Simulation summary

As measured, ZnTe (P63mc) has a band gap of 2.3 eV (nanostructure, micro-photoluminescence of single nanowires at room temperature). As measured, unstrained ZnTe (phase not stated) has a hole mass of 0.6 m_e (directional geometric average mass). When wurtzite ZnTe (P63mc) (+2% uniaxial strain along [11-20], other dimensions held) is calculated with HSE12s, the calculated direct gap E_g,dir is 2.199 eV and the harmonic average of the effective mass of holes over crystal directions is 0.333 mₑ. When C6Cl6 (P21/c) is calculated with DD-RSH-CAM, the calculated direct gap E_g,dir is 6.532 eV. Experiment gives unstrained ScN (rock-salt, Fm-3m) a smallest direct gap of 2.1 eV. When B1 ScN ((110) biaxial strain, ε = +1.5%) is calculated with r2SCAN meta-GGA, the calculated direct gap E_g,dir is 1.211 eV. We ran DFT-LDA on GaVO4 (Cmcm) (under uniaxial strain of -0.75% in the [100] direction) and found that its calculated direct gap E_g,dir is 3.292 eV. When Cd3SbBr3 (Pm) (on the lattice of Cd3SbI3) is calculated with MS-PBEl, the calculated direct gap E_g,dir is 0.686 eV. When Sn2GeSeTe2 (P3m1) ((0001) biaxial strain, ε = -1%) is calculated with DFT-LDA, the calculated direct gap E_g,dir is 0.392 eV. When Cs2CaMn2Te4 (C2/m) is calculated with optB88-vdW, the calculated direct gap E_g,dir is 1.450 eV. As measured, unstrained SnO2 (P42/mnm) has a band gap of 3.6 eV (bulk). When rutile SnO2 (under uniaxial strain of -0.8% in the [110] direction) is calculated with r2SCAN meta-GGA, the calculated direct gap E_g,dir is 1.814 eV. We ran SCAN+rVV10 on In2GeCl6 (P-3m1) and found that its calculated direct gap E_g,dir is 2.216 eV. When Sc2InGaN4 (Ima2) is calculated with HSE06 hybrid DFT, the calculated direct gap E_g,dir is 3.080 eV. When YAl2CNO (R-3m) is calculated with HSE06 hybrid DFT, the calculated direct gap E_g,dir is 1.954 eV. When PbNb2O6 (Pmma) is calculated with M08-SO, the calculated direct gap E_g,dir is 6.715 eV. When Sn2PtS3Se3 (P3m1) ((0001) biaxial strain, ε = -0.8%) is calculated with HSE06+D3, the calculated direct gap E_g,dir is 1.948 eV, the E(ε) − E(0) is 1.582 meV atom⁻¹ and the half-trace of the in-plane stress tensor (compression negative) is -1.362 GPa. We ran DFT (PBEsol) on Ag2ScAlS2Te2 (C2) and found that its calculated direct gap E_g,dir is 1.254 eV. When ordered Ga0.5Al0.5N (Cm) ((001) biaxial strain, ε = -0.8%) is calculated with r2SCAN meta-GGA, the calculated direct gap E_g,dir is 3.531 eV. When Pb5Sn2Se2Te5 (R3m) (under 3 GPa) is calculated with r2SCAN meta-GGA, the calculated direct gap E_g,dir is 0.496 eV. When C10H10I4N2Pt (C2/m) is calculated with rVV10, the calculated direct gap E_g,dir is 0.384 eV. We ran DD-RSH-CAM on BaZn2O3 (Immm) and found that its calculated direct gap E_g,dir is 4.849 eV. Experiment gives GaSe (R3m) a band gap of 2.0 eV. When 3R-GaSe is calculated with DD-r2SCANH, the calculated direct gap E_g,dir is 2.106 eV. When In2Al4As3P3 (P3m1) (+1.5% biaxial strain in the (0001) plane, other dimensions held) is calculated with DFT (PBEsol), the calculated direct gap E_g,dir is 0.882 eV. When C6H2Cl2O4 (P21/c) (at 1.5 GPa) is calculated with PBEsol+D3(BJ), the calculated direct gap E_g,dir is 0.450 eV. We ran r2SCAN meta-GGA on YScSe2O6F2 (Pm) ((010) biaxial strain, ε = +1.6%) and found that its calculated direct gap E_g,dir is 4.224 eV. When a 2D sheet of SnGeS3 is calculated with BLYP, the calculated direct gap E_g,dir is 2.158 eV. We ran HSE03 on ordered Si0.5Ge0.5 (P-6m2) and found that its calculated direct gap E_g,dir is 0.996 eV. When Bi3SbTe6 (R-3m) is calculated with PBE0-1/3, the calculated direct gap E_g,dir is 1.597 eV. When Ta2Co2AlP (I-42d) is calculated with HSE06 hybrid DFT, the calculated direct gap E_g,dir is 1.177 eV. When BaF2 (Fm-3m) at ambient pressure is measured, the smallest direct gap is 11.0 eV (far-UV reflectance). We ran HSE06 hybrid DFT on BaF2 (P63/mmc) (at 16 GPa) and found that its calculated direct gap E_g,dir is 8.031 eV, its harmonic average of the effective mass of holes over crystal directions is 1.868 mₑ and its median photon energy hν for optical transitions is 15.79 eV. When C4Cl6 (C2/m) (at 1.5 GPa) is calculated with HSE06+D3, the calculated direct gap E_g,dir is 5.683 eV and the harmonic average of the effective mass of holes over crystal directions is 1.863 mₑ. When Na4CdAs2 (R-3m) (+2.4% (0001) biaxial strain, out-of-plane dimension fixed) is calculated with GW (G0W0@r2SCAN), the calculated direct gap E_g,dir is 1.528 eV. We ran rVV10 on Ga2Te2ClBr (Cm) and found that its calculated direct gap E_g,dir is 1.106 eV. When C10H6Cl2N2S2 (P-1) is calculated with DD-RSH-CAM, the calculated direct gap E_g,dir is 4.911 eV. When Sc2GeO4 (Fd-3m) (under 16 GPa) is calculated with DFT (PBEsol), the calculated direct gap E_g,dir is 1.909 eV.